Simulation summary

* WRh<sub>3</sub> in Pm-3m, #221: SCAN volume per atom 13.9 Å³/atom [measured: WRh3 (P63/mmc): volume 14.00 Å³/atom (diffraction)]
* SrAu<sub>2</sub>GeS<sub>2</sub>Se<sub>2</sub> in C2, #5: DFT (PBEsol) lowest q = 0 optical phonon frequency ν<sub>opt</sub> (minus sign if imaginary) 31.00 cm-1
* LiSrSb in P4/nmm, #129: hybrid DFT (HSE06) E<sub>f</sub> -1.08 eV atom⁻¹
* SnI<sub>2</sub> in P3m1, #156, lattice parameters set to PbI<sub>2</sub> values: GW (G₀W₀@PBEsol) calculated band-gap energy 2.67 eV [measured: unstrained SnI2 (C2/m): band gap 2.4 eV]